compound, space group, case, method, result, lab value
Fe2Ni2AuCu, #6, -, r²SCAN+rVV10, "near-Fermi-level density of states (DOS, window half-width ≈ 0.4 eV) 0.778 states/eV per atom; spin polarization near the Fermi level -62.07 %; highest spin magnetic moment among all atomic sites 3.049 Bohr magnetons", -
ordered CdS0.75Te0.25, #166, -, r²SCAN, unit cell dimension a 3.954 Å; unit-cell parameter c 39.22 Å; calculated density 6.319 g cm⁻³; mean nearest-neighbour distance 2.775 Å; minimum nearest-neighbour distance 2.742 Å, -
YAg2, I4/mmm, "(100) surface, 9.1 Å film", DFT-LDA, calculated band gap 0.00 eV, -
MgZn2O3, #36, "neutral zinc-on-magnesium antisite, 24-atom supercell, elemental reference states", GGA-PBE, energy of formation 2.44 eV, -
Mg5ZnO6, #65, "neutral magnesium vacancy (site 2 of 3), calculated in a cell of 24 atoms", r²SCAN, mean outward displacement of first-shell atoms from the defect site 0.104 Å; maximum atomic displacement in the host lattice 0.130 Å, -
Ta6Mo, #12, "(001) face, 21.7-Å-thick slab", r²SCAN, "near-Fermi-level density of states (DOS, window half-width ≈ 0.2 eV) 1.019 states/eV per atom", -
TiNbC2, #166, "(10-10) face, 3.6-Å-thick slab", GGA-PBE, surface energy per unit area 2.78 J/m2, -
Na2CdPb, #216, "cadmium-site tin, 1 in every 8 substituted", GGA-PBEsol, energy of substitution 0.29 eV, -
Cs3SnPb2Br9, #164, -, GGA-PBE, calculated band gap 1.36 eV, -
α-GeSe, Pnma, -, DFT-LDA, V/N 21.2 Å³ per atom, volume = 22.91 Å³/atom (diffraction)
VMo2NbO8, #35, -, WC, "near-Fermi-level density of states (DOS, window half-width ≈ 0.4 eV) 0.460 states/eV per atom", -
TaW3S8, #25, -, r²SCAN+rVV10, "near-Fermi-level density of states (DOS, window half-width ≈ 0.4 eV) 0.205 states/eV per atom", -